At the r2SCAN level, tetragonal AgGa3As2Te2 (P-4m2) shows an ε_elec from r2SCAN of 11.53.

At the r2SCAN level, neutral V_{In} in monoclinic Ag2In2TeS3 (C2) shows a change in net magnetic moment per vacancy of 0.88 μ_B.

According to r2SCAN, cubic La3Cu3Sb4 (I-43d) has a shear modulus G of 49 GPa and a Young's modulus E of 120 GPa.

At the r2SCAN level, the orthorhombic Sc4GaS2(023) surface (Cmcm) shows a surface energy per unit area of 1.14 J/m2.

At the r2SCAN level, orthorhombic ZnMo2O4 (Ima2) shows a cell volume per atom of 10.9 Å3/atom.

At the r²SCAN+rVV10 level, orthorhombic Sb4Te3Se3 (Pmc2_1) shows a calculated density of 5.83 g cm⁻³, an energy relative to competing phases of 32 meV per atom and an E_coh of 2.87 eV per atom.

According to PBEsol, A15 Cr3Si has a calculated electronic band gap of 0.00 eV. Experiment gives it a band gap of 0 eV (A15, metallic, no gap).

According to PBEsol, hexagonal Zr5Sn3C (P6_3/mcm) has an enthalpy of formation of -0.77 eV per atom.

At the r2SCAN level, the orthorhombic NbRu(123) surface (Immm) shows a surface energy per unit area of 2.37 J/m2.

At the r²SCAN+rVV10 level, TiAuAl (P63/mmc) shows a cell volume per atom of 16.2 Å3/atom.

According to r2SCAN, rhombohedral MgFe2PdO6 (R3) has an enthalpy of formation of -1.55 eV per atom.

According to optB86b-vdW, rhombohedral MgTlAs (R-3m) has an enthalpy of formation of -0.36 eV per atom.

According to G0W0 with the Bethe-Salpeter equation (from r²SCAN), orthorhombic Sr2VO4Cl (Pbcm) has a calculated optical band gap (G0W0-BSE) of 4.37 eV, a G0W0-BSE energy of the first direct exciton of 4.37 eV and a calculated exciton binding energy included in the optical gap of 2.18 eV.

According to r²SCAN+rVV10, the (152) surface of GaAl4Sb5 (Imm2) has a surface energy per unit area of 0.75 J/m2.

At the r²SCAN+rVV10 level, the (31-1) surface of Na2SnSe3 (Cc) shows a surface energy per unit area of 0.38 J/m2.

According to r²SCAN+rVV10, tetragonal BaO2 (I4/mmm) has an enthalpy of formation of -2.17 eV per atom. Experimentally, it has a formation enthalpy of -634.2 kJ/mol, or -2.191 eV/atom (298 K, Kubaschewski thermochemical tables).

At the r2SCAN level, tetragonal CoIr3 (P4/mmm) shows a shear modulus G of 195 GPa and a Young's modulus E of 487 GPa.

At the r²SCAN+rVV10 level, tetragonal Cs2In7Sb (P4mm) shows a shear modulus G of 16 GPa and a Young's modulus E of 41 GPa.

According to r2SCAN, the tetragonal Cr2GeO6(100) surface (P4_2/mnm) has a surface energy per unit area of 1.22 J/m2.

At the r²SCAN+U level, monoclinic MgNi7Al16O32 (Cm) shows a maximum magnetic moment on an individual atom of 1.67 μ_B, a net magnetization of 0.04 T and a magnetic energy difference ΔE = E_other − EFM (lowest-energy other order) of -2 meV per magnetic atom.

According to HSE06, monoclinic Mg2BN2Cl (C2/c) has a calculated direct gap Eg^dir of 5.26 eV.

According to r2SCAN, U2Re (C2/m) has a shear modulus G of 68 GPa and a Young's modulus E of 182 GPa.

According to r2SCAN, Ga2GeO5 (Pnnm) has a calculated electronic band gap of 3.29 eV.

According to HSE06+D3, neutral V_{S} in rhombohedral GeSb2S4 (R-3m) (S-rich) has a formation energy of 1.30 eV.

At the r²SCAN+rVV10 level, orthorhombic Na3SF (Pnma) shows a calculated density of 2.35 g cm⁻³, an energy relative to competing phases of 33 meV per atom and an E_coh of 3.39 eV per atom.

At the r2SCAN level, orthorhombic Pt2TiSi (Pnma) shows a cell volume per atom of 15.2 Å3/atom.

At the r2SCAN level, orthorhombic Ba3Cu4Sb4 (Immm) shows a calculated density of 6.77 g cm⁻³, an energy relative to competing phases of 115 meV per atom, an E_coh of 3.49 eV per atom and a density of states at the Fermi level of 0.14 per eV per atom.

According to r²SCAN+rVV10, cubic AcTiO3 (Pm-3m) (remark: the magnetic order is undecided) has a magnetic moment of 0.00 Bohr magnetons per atom.

According to r2SCAN, a dilute Sr impurity in monoclinic Hf5ZrN6 (C2/m) has a dilute heat of solution of Sr of 0.07 eV, a Sr dissolution enthalpy under solute-saturated conditions of 0.98 eV and a lattice volume change per dissolved strontium atom of 7.7 Å^3.

At the HSEsol level, monoclinic Ag8In8Te15S (C2) shows a cell volume per atom of 32.2 Å3/atom.

According to HSE06 with spin-orbit coupling, monoclinic In2SnSe4 (C2/m) has a ΔEg (smallest vertical gap minus band gap, HSE06 with SOC) of 0.69 eV and a HSE06 energy gap without minus with spin-orbit interaction of 0.02 eV.

At the r²SCAN+rVV10 level, the hexagonal Tl3(CO3)F(10-11) surface (P6_3/m) shows an electron affinity Eea calculated with a semilocal XC functional of 2.76 eV and a semi-local DFT ionization potential (IP) of 5.62 eV.